Computed values

spinel ZnCr2S4 (No. 227) by BLYP (remark: in its own antiferromagnetic order) => total magnetic moment per atom 0.00 Bohr magnetons per atom; vs experiment: saturation moment per atom = 0.8571 μB (single crystal, in a saturating field, 1.5 K, pulsed-field magnetisation)